DFT results

We ran GGA-PBEsol on rhombohedral barium titanium oxide (at 16 GPa) (remark: without LO-TO splitting) and found that its top optical phonon is 533 cm-1. As measured, BaTiO3 (R3m) at ambient pressure has a highest zone-centre phonon of 522 cm⁻¹ (single crystal, Raman scattering). We ran PET-MAD-S 1.6 (machine-learned potential) on Cd4S2SeTe (space group I-4, No. 82) (remark: without LO-TO splitting) and found that its top optical phonon is 268 cm-1. We ran GGA-PBEsol on InS (space group Pnnm) (+1% biaxial strain in the (001) plane, other dimensions held) (remark: without LO-TO splitting) and found that its top optical phonon is 314 cm-1. When unstrained InS (Pnnm) is measured, the highest zone-centre phonon is 317.6 cm⁻¹ (single crystal, 300 K, Raman scattering). When Ba2Zn2Al (space group Immm) (on the lattice of Sr2Zn2Al) is calculated with GGA-PBEsol (remark: without LO-TO splitting), the top optical phonon is 275 cm-1.